Computed values

Task: estimate the DFT (r2SCAN) result for orthorhombic Ga₂B₃N₄As (#44) (remark: doubtful).
Answer: hole eff. mass (directional harmonic avg.) 0.337 m_0

Task: estimate the DFT (r2SCAN) result for orthorhombic NbRuCuAl intermetallic (#47) ((001) biaxial strain, ε = +1.6%).
Answer: density of states within about 0.2 eV of the Fermi energy 0.461 states/eV per atom, mean Fermi speed 5.344 10⁵ m/s, total energy per atom referenced to zero strain 9.295 meV atom⁻¹ and average in-plane stress (tensile positive) 6.390 GPa

Task: estimate the DFT (PBEsol) result for hexagonal Mo₂NbCN₂ (#187) ((11-20) biaxial strain, ε = -1%).
Answer: mean atomic volume 10.1 A^3/atom

Q: What does HSE06@PBE give for InGaN2 (P-4m2)?
A: The theoretical VBM–CBM gap is 1.35 eV.
When In0.5Ga0.5N (alloy, wurtzite, P63mc) is measured, the band gap is 1.75 eV (film, 295 K, optical absorption).

Task: estimate the DFT (PBEsol) result for MgHg4Se2Te3 (I-4m2).
Answer: ΔHf -0.34 eV/atom

Q: What does DFT (r2SCAN) give for Cs3Bi (P63/mmc)?
A: The mean atomic volume is 54.9 A^3/atom.

Q: What does DFT (r2SCAN) give for trigonal strontium mercury arsenide SrHg₂As₂ (#164)?
A: The density is 8.040 g/cm^3, the mean nearest-neighbor separation is 2.806 angstrom, the lattice parameter along the a axis is 4.519 angstrom, the c lattice constant is 7.458 angstrom and the Hg-site bond length averaged over the 4 nearest neighbours is 2.779 angstrom.

Q: What does r2SCAN+rVV10 give for TaW2MoTe8 (Pmm2)?
A: The mean atomic volume is 26.1 A^3/atom.